In experiments on LiCrS2 (P-3m1), the ordered moment is 2.26 μB (powder, for Cr, neutron diffraction). Within r2SCAN+rVV10, LiCrS2 (P-3m1, no. 164) is found to have a max. atomic moment of 2.67 μ_B, a spontaneous magnetization of 0.00 T and an energy of the lowest non-ferromagnetic order relative to the ferromagnetic state of -14 meV per magnetic atom. Within DFT (r2SCAN), LaPdSn (P63/mmc) is found to have a max. atomic moment of 0.11 μ_B, a spontaneous magnetization of 0.07 T, an absolute value of the spin polarization at EF of 27 % and an energy of the lowest non-ferromagnetic order relative to the ferromagnetic state of 4.7 meV per magnetic atom. Within r2SCAN+rVV10, CsNiCrI6 (F-43m, no. 216) is found to have a max. atomic moment of 3.47 μ_B, a spontaneous magnetization of 0.18 T, an absolute value of the spin polarization at EF of 1 % and an energy of the lowest non-ferromagnetic order relative to the ferromagnetic state of 27 meV per magnetic atom. Within DFT (r2SCAN), Cu2CdB2O6 (P21/c, no. 14) is found to have a max. atomic moment of 0.67 μ_B, a spontaneous magnetization of 0.00 T and an energy of the lowest non-ferromagnetic order relative to the ferromagnetic state of -12 meV per magnetic atom. ThCo3B (R-3m, no. 166) was studied in DFT (r2SCAN), where its max. atomic moment equals 0.83 μ_B, its spontaneous magnetization equals 0.00 T, its absolute value of the spin polarization at EF equals 0.0 % and its energy of the lowest non-ferromagnetic order relative to the ferromagnetic state equals -19 meV per magnetic atom. Within DFT (r2SCAN), Y4GaGe2 (I-42d) (remark: the magnetic order is undecided) is found to have a max. atomic moment of 0.06 μ_B, a spontaneous magnetization of 0.03 T, an absolute value of the spin polarization at EF of 24 % and an energy of the lowest non-ferromagnetic order relative to the ferromagnetic state of 3 meV per magnetic atom. Within r2SCAN+U, Tl3Mn5O14 (R-3m) is found to have a max. atomic moment of 3.50 μ_B, a spontaneous magnetization of 0.79 T and an energy of the lowest non-ferromagnetic order relative to the ferromagnetic state of 7 meV per magnetic atom. Within DFT (r2SCAN), Sr6NiGe (P3m1, no. 156) is found to have a max. atomic moment of 0.10 μ_B and a spontaneous magnetization of 0.02 T. Experiment gives NaVO2 (C2/m) an ordered moment of 0.98 μB (powder, for V). Within r2SCAN+U, α-NaVO2 (remark: the magnetic order is undecided) is found to have a max. atomic moment of 1.52 μ_B and a spontaneous magnetization of 0.00 T. Within r2SCAN+rVV10, CsNiP (Cmcm, no. 63) is found to have a max. atomic moment of 0.43 μ_B, a spontaneous magnetization of 0.00 T, an absolute value of the spin polarization at EF of 0.0 % and an energy of the lowest non-ferromagnetic order relative to the ferromagnetic state of -7 meV per magnetic atom. RuHgZn2 (Fm-3m, no. 225) was studied in DFT (r2SCAN), where its max. atomic moment equals 0.67 μ_B, its spontaneous magnetization equals 0.00 T, its absolute value of the spin polarization at EF equals 0.0 % and its energy of the lowest non-ferromagnetic order relative to the ferromagnetic state equals -14.9 meV per magnetic atom. Within DFT (r2SCAN), Zr2TiZn3 (R-3m, no. 166) is found to have a max. atomic moment of 0.78 μ_B, a spontaneous magnetization of 0.24 T, an absolute value of the spin polarization at EF of 30 % and an energy of the lowest non-ferromagnetic order relative to the ferromagnetic state of 14 meV per magnetic atom. Within DFT (r2SCAN), W2CrB4 (Immm, no. 71) is found to have a max. atomic moment of 2.18 μ_B, a spontaneous magnetization of 0.00 T, an absolute value of the spin polarization at EF of 0.0 % and an energy of the lowest non-ferromagnetic order relative to the ferromagnetic state of -44 meV per magnetic atom. Experiment gives CaCuO2 (P4/mmm) an ordered moment of 0.51 μB (for Cu). Within r2SCAN+rVV10, infinite-layer CaCuO2 is found to have a max. atomic moment of 0.47 μ_B, a spontaneous magnetization of 0.00 T and an energy of the lowest non-ferromagnetic order relative to the ferromagnetic state of -39 meV per magnetic atom. Within DFT (r2SCAN), Ni3PS4 (C2, no. 5) is found to have a max. atomic moment of 0.69 μ_B, a spontaneous magnetization of 0.00 T, an absolute value of the spin polarization at EF of 0.0 % and an energy of the lowest non-ferromagnetic order relative to the ferromagnetic state of -15 meV per magnetic atom. Within DFT (r2SCAN), CuNbO3F (P-1, no. 2) is found to have a max. atomic moment of 0.69 μ_B, a spontaneous magnetization of 0.00 T and an energy of the lowest non-ferromagnetic order relative to the ferromagnetic state of -3 meV per magnetic atom.